intermetallic Ni₃Cu (R-3m) was studied in r2SCAN with spin–orbit coupling, where its magneto-crystalline anisotropy energy density K_MCA equals -0.76 MJ/m³ and its anisotropy energy E_ani equals -0.067 meV per magnetic atom. Within r2SCAN with HSE06 band edges, the point defect Nb_Zr in SrZr₆O₂F₂₂ (P6₃mc) (6c site (0.17, 0.83, 0.38), most favorable growth conditions for this defect) (remark: The perfect crystal gains by a distortion that a defect or a carrier set off in another calculation, so it is probably unstable at 0 K, and these numbers are for the undistorted form) is found to have a defect formation energy at the valence band maximum (q = +1) of -3.64 eV, a defect formation energy at the valence band maximum (q = 0) of 0.89 eV and a defect formation energy at the valence band maximum (q = -1) of 6.86 eV. intermetallic U₂Ru₃Be (R-3m) was studied in r²SCAN, where its real part of the dielectric constant at a wavelength of 633 nm equals -0.98. Within r2SCAN with spin–orbit coupling, intermetallic Hf₃FeRu₂ (P4/mmm) is found to have a magneto-crystalline anisotropy energy density K_MCA of -0.50 MJ/m³ and an anisotropy energy E_ani of -0.31 meV per magnetic atom. The N_O–Ca_Zr center in monoclinic zirconia was studied in HSE (remark: the host may rearrange around Ca_Zr–N_O(0)), where its μ_spin(q = 0) equals 1 μ_B. Within HSE, the point defect Coᵢ in Si₃N₄ glass (mean of the individual site values) (remark: this method missed its lab check in oxides; a learned potential made the glass) is found to have a vertical level position in the gap measured from E_V, charge change 0 to +1 of 1.23 eV and a 0 → +1 charge transition level below the conduction band bottom, atoms fixed in the relaxed structure of charge state 0 of 2.94 eV. The 197Au Mössbauer effect in intermetallic NiCu₉Au₂ (P-1) was studied in r²SCAN, where its quadrupole splitting ΔE_Q of Au equals 0.79 mm/s, its EFG V_zz (Au) equals 7.36 ×10²¹ V/m² and its EFG asymmetry parameter η at the Au site equals 0.18. Within G0W0 from HSE06, chalcopyrite CuAlS2 (I-42d) (on the r2SCAN structure) is found to have a theoretical electronic band gap of 3.7 eV. As measured, it has a band gap of 3.5 eV (optical absorption and thermoreflectance). Within r²SCAN, TiO₂ on top of 1L-MoTe₂ (remark: a learned potential made the glass; this method failed its lab check) is found to have a gate dielectric density of 3.211 g/cm³ and an ion-clamped dielectric constant of the insulator of 4.547. Within r2SCAN+rVV10, magnesium zinc telluride (Mg₂ZnTe₃) (Cc) is found to have a r.m.s. amplitude of vibration of magnesium parallel to the a axis at 298 K of 0.136 Å, an rms displacement of Mg along the b axis at 298 K of 0.135 Å, an rms thermal displacement of Mg atoms parallel to c at 298 K of 0.138 Å, a r.m.s. amplitude of vibration of zinc parallel to the a axis at 298 K of 0.134 Å, an rms displacement of Zn along the b axis at 298 K of 0.134 Å and an rms thermal displacement of Zn atoms parallel to c at 298 K of 0.133 Å. intermetallic Pu₃Pd₄ (R-3) was studied in r²SCAN, where its real part of the dielectric constant at a wavelength of 633 nm equals -1.6. lanthanum cobalt iridium oxide (LaCoIrO₆) (P312) was studied in r2SCAN+U, where its square root of the per-axis mean-square displacement (MSD) of La at 0 K equals 0.036 Å, its square root of the per-axis mean-square displacement (MSD) of Co at 0 K equals 0.035 Å, its square root of the per-axis mean-square displacement (MSD) of Ir at 0 K equals 0.027 Å and its square root of the per-axis mean-square displacement (MSD) of O at 0 K equals 0.056 Å.